PET-OMAD-S (machine-learned potential) run on Ga2Al4P5As (space group #156) finished: V/N = 20.7 Å³/atom
PBEsol run on SiO2 (space group P21/c) finished: V/N = 13.0 Å³/atom; vs expt.: SiO2 (P3121): volume = 12.62 Å³/atom (diffraction)
vdW-DF3-opt1 run on SrCaTe4 (space group P4/nbm) finished: V/N = 31.9 Å³/atom
SevenNet-0 (machine-learned potential) run on CdBe7S5Se3 (space group #156) finished: V/N = 16.7 Å³/atom
HSE06 run on Nb2Mn3Au (space group #194) finished: V/N = 14.0 Å³/atom
MACE-MPA-0 (machine-learned potential) run on Cd2SnSe3 (space group #164) finished: V/N = 25.0 Å³/atom
r2SCAN+rVV10 run on Li3Ag2Cu (space group #38), -2% isotropic strain within the (001) plane finished: V/N = 14.7 Å³/atom
r2SCAN+D4 run on BaSb (space group #194) finished: V/N = 43.6 Å³/atom
LDA run on ScAsTe (space group #129) finished: V/N = 20.9 Å³/atom
PBEsol run on Mg2Cd2S3Se (space group #5) finished: V/N = 24.5 Å³/atom
rVV10 run on ordered Hf0.5Ti0.5Se2 (space group #15) finished: V/N = 24.2 Å³/atom
MS2 run on NbW (space group I41/amd) finished: V/N = 16.5 Å³/atom
LDA run on Hf2Ga2C (space group #166) finished: V/N = 16.6 Å³/atom
PBEsol run on DyCu2Pb (space group #225) finished: V/N = 18.3 Å³/atom
HSEsol run on LaGa (space group #221) finished: V/N = 26.0 Å³/atom
SevenNet-0 (machine-learned potential) run on Mo6NiGa (space group Pm-3) finished: V/N = 15.2 Å³/atom
MEAM (force field) run on CoNi7 (space group #225), -1% isotropic strain within the (001) plane finished: V/N = 10.9 Å³/atom
PBEsol run on PtIrGeSi (space group #6) finished: V/N = 15.1 Å³/atom
SCAN run on Sc3Sn (space group #221) finished: V/N = 22.8 Å³/atom
BEEF-vdW run on Y2PN2 (space group #139) finished: V/N = 17.4 Å³/atom
r2SCAN run on HfTi2Zn2Al2 (space group #12), +2.25% isotropic strain within the (001) plane finished: V/N = 16.8 Å³/atom
rev-vdW-DF2 run on Sc2Bi2Sb2Se9 (space group #8) finished: V/N = 27.0 Å³/atom
MEAM (force field) run on Fe2Co (space group #63) finished: V/N = 11.6 Å³/atom
MACE-MPA-0 (machine-learned potential) run on TiNb5NiPt (space group #25) finished: V/N = 16.8 Å³/atom
PBEsol run on Lu2Si2S7 (space group #12) finished: V/N = 23.0 Å³/atom
r2SCAN run on LiO2 (space group Pa-3), at 10 GPa finished: V/N = 8.0 Å³/atom; vs expt.: LiO2 (Fm-3m) at ambient pressure: volume = 8.59 Å³/atom (diffraction)
r2SCAN run on Mg4RhPd2Ag (space group R-3m), +3% biaxial strain in the (0001) plane finished: V/N = 16.6 Å³/atom
WC run on MnAl6Ge2 (space group P-62m) finished: V/N = 15.9 Å³/atom
PBEsol run on VZnCd2Al3 (space group #12) finished: V/N = 17.5 Å³/atom
r2SCAN run on TiPd2Ag4 (space group #12), at 20 gigapascals finished: V/N = 14.6 Å³/atom
PBEsol run on GeSc2S2Te2 (space group Imm2), -0.75% uniaxial strain along [010] finished: V/N = 23.9 Å³/atom
BLYP run on Na2Au2SeS5 (space group #5) finished: V/N = 26.9 Å³/atom